| Compound | Symmetry | experiment | Method | Remark | Result |
|---|---|---|---|---|---|
| rhombohedral Al2 Eu1 Pt1 | No. 160 | - | HSE12s | doubtful | near-Fermi-level density of states (DOS, window half-width ≈ 0.2 eV) 0.390 states/eV per atom |
| monoclinic Ba2 La1 Nb1 O6 | No. 12 | volume = 16.10 Å³/atom (diffraction) | SevenNet-l3i5+D3(BJ) (machine-learned potential) | - | cell volume per atom 16.4 Å³/atom |
| tetragonal Ag8 Pb1 | No. 139 | - | GFN1-xTB (tight binding) | - | cell volume per atom 19.3 Å³/atom |
| monoclinic N5 Sb3 V1 | No. 8 | - | DFT-PBEsol | - | cell volume per atom 15.2 Å³/atom |
| trigonal O8 Pb1 Zn7 | No. 156 | - | PBEsol+D3 | - | calculated direct band gap 2.011 eV |
| Sr2ErPt4Si3 | P-4m2 | - | DFT-PBEsol | doubtful | near-Fermi-level density of states (DOS, window half-width ≈ 0.2 eV) 1.248 states/eV per atom; near-EF spin polarization -65.01 % |
| orthorhombic As3 Cs1 Hg2 Mg2 | No. 47 | - | PET-MAD-S 1.6 (machine-learned potential) | - | lowest zone-center optical phonon frequency (negative if imaginary) -30.36 1/cm |
| tetragonal Ba2 F2 O2 Pd1 | No. 139 | - | DFT-PBEsol | - | near-Fermi-level density of states (DOS, window half-width ≈ 0.2 eV) 0.530 states/eV per atom |